According to CHGNet 0.3.0 (machine-learned potential), PtVSi in P63/mmc (-0.75% biaxial strain in the (0001) plane) has a V/N of 14.0 Å³ per atom. According to MACE-MPA-0 (machine-learned potential), Ba2RuNbO6 in Fm-3m has a V/N of 13.9 Å³ per atom. At the DFT (LDA) level, B2NP in R3m shows a V/N of 8.6 Å³ per atom. According to PET-OMAD-S (machine-learned potential), InSb in Immm has a V/N of 26.6 Å³ per atom. In experiments on InSb (F-43m), the volume is 33.85 Å³/atom (diffraction). At the DFT (PBEsol) level, SiGe in R3m shows a V/N of 21.4 Å³ per atom. At the optB88-vdW level, Cu3Au-type PtCu3 shows a V/N of 13.0 Å³ per atom. According to revPBE+D3(BJ), LiGaTe2 in R3m has a V/N of 28.0 Å³ per atom. At the MACE-MPA-0 (machine-learned potential) level, GeO2 in I-4m2 shows a V/N of 17.9 Å³ per atom. When GeO2 (P42/mnm) is measured, the volume is 9.20 Å³/atom (diffraction). At the DFT (PBE) level, Sn in Fm-3m shows a V/N of 27.8 Å³ per atom. In the lab, Sn (I41/amd) shows a volume of 27.05 Å³/atom (diffraction). According to DFT (r2SCAN), Mg2STe in P3m1 has a V/N of 27.7 Å³ per atom. According to GFN1-xTB (tight binding), MoSSe in P-6m2 (+2% uniaxial strain along [11-20]) (remark: doubtful: it relaxed to a cell whose proportions differ from the given one's by over 8%) has a V/N of 19.2 Å³ per atom. According to DFT (PBEsol), TiMoSi4 in Amm2 has a V/N of 13.9 Å³ per atom. At the DFT (LDA) level, SiSe2 in P6_3/mmc shows a V/N of 19.3 Å³ per atom. Experimentally, SiSe2 (Ibam) has a volume of 28.25 Å³/atom (diffraction). At the PBE+D3(BJ) level, Hf2ZrTiS8 in P2/m (-1% biaxial strain in the (001) plane) shows a V/N of 20.4 Å³ per atom. According to rigid-ion Morse (force field), Sr2TiSnO6 in Fm-3m has a V/N of 12.7 Å³ per atom. According to DFT (r2SCAN), YSc2N3 in Immm (-0.5% uniaxial strain along [100]) has a V/N of 12.5 Å³ per atom. According to DFT (r2SCAN), Rb2NaAgTi2O6 in C2 has a V/N of 15.2 Å³ per atom. According to DFT (r2SCAN), Pb2HgB2O6 in R-3m has a V/N of 13.4 Å³ per atom. According to DFT (r2SCAN), Si2GeO6 in C2 (+2.4% biaxial strain in the (001) plane) has a V/N of 13.5 Å³ per atom. At the DFT (PBEsol) level, Cs2AuF4 in I4/mmm (+1.2% biaxial strain in the (001) plane) shows a V/N of 22.0 Å³ per atom. According to DFT (PBEsol), Hg2SSe in Cm (+2.4% biaxial strain in the (001) plane) has a V/N of 27.7 Å³ per atom. According to MACE-MPA-0 (machine-learned potential), Pb2ZrSnO6 in Amm2 (-2% biaxial strain in the (100) plane) has a V/N of 14.4 Å³ per atom. At the DFT (PBE) level, α-Li2O (at 6 GPa) shows a V/N of 8.0 Å³ per atom. Measurements on Li2O (Fm-3m) at ambient pressure find a volume of 8.19 Å³/atom (diffraction). At the DFT (PBE) level, zinc-blende CdSe in F-43m (-1% biaxial strain in the (001) plane) shows a V/N of 29.6 Å³ per atom. In the lab, unstrained CdSe (P63mc) shows a volume of 28.05 Å³/atom (diffraction).